{"formula": "La2Ni8AlGa", "sg": "P-6m2", "xc": "DFT-PBEsol", "volume [Å³/atom]": 14.4}
{"formula": "CuAu-type LiBi", "xc": "PET-MAD-S 1.6 (machine-learned potential)", "volume [Å³/atom]": 23.8}
{"formula": "Zn2STe", "sg": "P3m1", "xc": "DFT-r2SCAN", "volume [Å³/atom]": 23.7}
{"formula": "BaZn2", "sg": "Imma", "case": "(001) plane strained biaxially by -3%", "xc": "PET-MAD-S 1.6 (machine-learned potential)", "volume [Å³/atom]": 27.6}
{"formula": "ScAl3O6", "sg": "R3", "xc": "DFT-PBEsol", "volume [Å³/atom]": 9.2}
{"formula": "HfZr2N3", "sg": "P-3m1", "case": "uniaxial strain ε = +1% along [11-20]", "xc": "PET-OMat-S (machine-learned potential)", "volume [Å³/atom]": 12.1}
{"formula": "TiWCu4", "sg": "F-43m", "xc": "DFT-PBE", "volume [Å³/atom]": 13.3}
{"formula": "KLiTaNbO6", "sg": "C2", "xc": "MACE-MPA-0 (machine-learned potential)", "volume [Å³/atom]": 14.6}
{"formula": "Cd2HfZrO6", "sg": "P4/mmm", "xc": "DFT-r2SCAN", "volume [Å³/atom]": 13.6}
{"formula": "AlSb", "sg": "F-43m", "xc": "PBE+D3(BJ)", "volume [Å³/atom]": 29.3, "expt.": "volume 28.86 Å³/atom (diffraction)"}
{"formula": "SnSiO4", "sg": "Cmmm", "case": "(001) plane strained biaxially by +2.4%", "xc": "r2SCAN+D3(BJ)", "volume [Å³/atom]": 10.1}
{"formula": "MnFe2PdNi8", "sg": "P4mm", "case": "+1.5% uniaxial strain along [001]", "xc": "DFT-PBE", "volume [Å³/atom]": 11.7}
{"formula": "MoZrCrN3", "sg": "P3m1", "xc": "DFT-r2SCAN", "remark": "not the ground state", "volume [Å³/atom]": 10.4}
{"formula": "PbCdSe2", "sg": "R-3m", "case": "external pressure of 1 GPa", "xc": "MACE-MPA-0 (machine-learned potential)", "volume [Å³/atom]": 26.1}
{"formula": "BaCaZr2O6", "sg": "P4/mmm", "xc": "rigid-ion Morse (force field)", "volume [Å³/atom]": 14.4}
{"formula": "In2SbBi", "sg": "P4mm", "case": "(110) plane strained biaxially by +1.2%", "xc": "DFT (LDA)", "volume [Å³/atom]": 28.7}
{"formula": "In3As2Sb", "sg": "I-4m2", "xc": "DFT-PBE", "volume [Å³/atom]": 31.6}
{"formula": "MoIrGe2", "sg": "P21", "case": "(001) plane strained biaxially by -0.8%", "xc": "DFT-PBEsol", "volume [Å³/atom]": 14.8}
{"formula": "octalithium plumbate", "sg": "R-3", "xc": "PBE+U", "volume [Å³/atom]": 9.8, "expt.": "volume 9.24 Å³/atom (diffraction)"}
{"formula": "WMoSe4", "sg": "P-3m1", "case": "(0001) plane strained biaxially by +1.5%", "xc": "PBE+D3(BJ)", "volume [Å³/atom]": 20.3}
{"formula": "Ca4PBiO", "sg": "I4mm", "xc": "DFT-PBE", "volume [Å³/atom]": 24.8}
{"formula": "Cu2TiWO6", "sg": "R-3", "xc": "DFT-PBEsol", "volume [Å³/atom]": 10.4}
{"formula": "titanium monosulphide", "sg": "P63/mmc", "case": "uniaxial strain ε = -1.6% along [0001]", "xc": "PET-OMat-S (machine-learned potential)", "volume [Å³/atom]": 14.7, "expt.": "unstrained TiS (P63/mmc): volume 15.18 Å³/atom (diffraction)"}
{"formula": "Ca4SnPbO8", "sg": "P2/m", "xc": "DFT-PBE", "volume [Å³/atom]": 13.9}